| Compound | Symmetry | Case | Theory | Remark | Result | expt. |
|---|---|---|---|---|---|---|
| trigonal ordered AlP0.5As0.5 | P3m1 | (11-20) slab, film 9.8 angstroms in thickness | HSE06@PBE | - | electron affinity 3.61 eV | - |
| hexagonal Pt2Si | - | (10-10) slab, film 16.9 angstroms in thickness | DFT (PBEsol) | - | work function 5.22 eV | Pt2Si (I4/mmm): work function = 5.6 eV |
| orthorhombic In5AlSb6 | Pmm2 | In(Sb)^0 center (site 3 of 4), 24-atom simulation cell | r2SCAN+rVV10 | doubtful: the moment doesn't fit the electron count, so bands are partly filled on this k-mesh | theoretical gap between filled and empty levels 0.000 eV | - |
| Ca2In | Pnma | (010) surface, 10.6 Å film | r2SCAN meta-GGA | - | work function 3.12 eV | - |
| orthorhombic ordered Zr0.5Ti0.5O2 | Pmn21 | (100) slab, film 7.8 angstroms in thickness | DFT (PBEsol) | - | ionization energy 7.37 eV | - |
| Cu3Au-type PtNi3 | - | (111) slab, film 10.6 angstroms in thickness | DFT-LDA | - | spin polarisation near the Fermi level -63.89 %; largest spin moment on one atom 0.691 μB | - |
| cubic Rb2CaZnBr6 | Fm-3m | - | DFT (PBE) | - | volume 33.6 Å³/atom | - |
| orthorhombic V2CoNiSiGe | I212121 | - | DFT (PBE) | - | density 6.400 g/cm³; mean distance to the nearest neighbour 2.349 Å; lattice constant a 5.495 Å; lattice constant b 5.496 Å; lattice constant c 11.01 Å; mean distance from Si to its 4 nearest neighbours 2.352 Å | - |
| rhombohedral YLu3O6 | R3 | - | SevenNet-0 (machine-learned potential) | - | volume 14.6 Å³/atom | - |
| rhombohedral ordered CdInAl0.5Ga0.5O4 | R3m | - | MACE-MPA-0 (machine-learned potential) | - | elastic constant C44 29.88 GPa; highest zone-centre vibration of the computed cell 652.0 cm⁻¹ | - |
| wurtzite CdS | P63mc | - | r2SCANh | - | theoretical widest gap near the Fermi level 2.349 eV; theoretical gap between filled and empty levels 2.349 eV | band gap = 2.53 eV (hexagonal) |
| trigonal GaAl2Sb3 | P3m1 | (11-20) slab, film 4.4 angstroms in thickness | DFT (PBE) | - | ionization energy 5.02 eV | - |
| cubic GaP | - | (110) slab, film 11.5 angstroms in thickness | DFT (PBE) | - | surface energy 0.74 J/m2 | surface energy = 0.94 J/m² ((110) face, fracture energy, fracture experiments) |
| orthorhombic LaTaO4 | - | - | HSE06@PBE | - | theoretical widest gap near the Fermi level 5.322 eV; theoretical gap between filled and empty levels 5.322 eV | - |
| BiSbSe2Te | R-3m | - | TPSS | - | mean electron mass 0.12 m_e | - |
| trigonal VSeTe | P-3m1 | - | DFT-LDA | - | net moment 0.27 μB/atom | - |
| monoclinic ordered Cd0.75Hg0.25Se0.5S0.5 | Pm | - | PET-MAD-S 1.6+D3(BJ) (machine-learned potential) | - | energy of formation -0.66 eV/atom | - |
| GaAlO3 | R3c | - | PBE+D3(BJ) | doubtful: it includes the strain energy of another functional's geometry | energy of formation -2.45 eV/atom | - |
| orthorhombic GaAl2As3 | Imm2 | (010) slab, film 6.1 angstroms in thickness | r2SCAN meta-GGA | - | surface energy 0.93 J/m2 | - |
| Ag5PS4ICl | Pm | - | DFT (PBE) | - | volume 23.5 Å³/atom | - |
| monoclinic ordered In0.25Ga0.75P | Cm | (010) slab, film 9.8 angstroms in thickness | DFT (PBEsol) | - | electron affinity 4.36 eV | - |
| tetragonal NaLaZr2O6 | I-42m | - | DFT (PBE) | - | energy of formation -3.16 eV/atom | - |
| zinc-blende GeC | F-43m | - | DFT (PBE) | - | volume 12.2 Å³/atom | - |
| rocksalt SrSe | Fm-3m | - | HSE06@PBE | - | theoretical smallest direct gap 3.724 eV | smallest direct gap = 4.47 eV (single crystal, optical spectra) |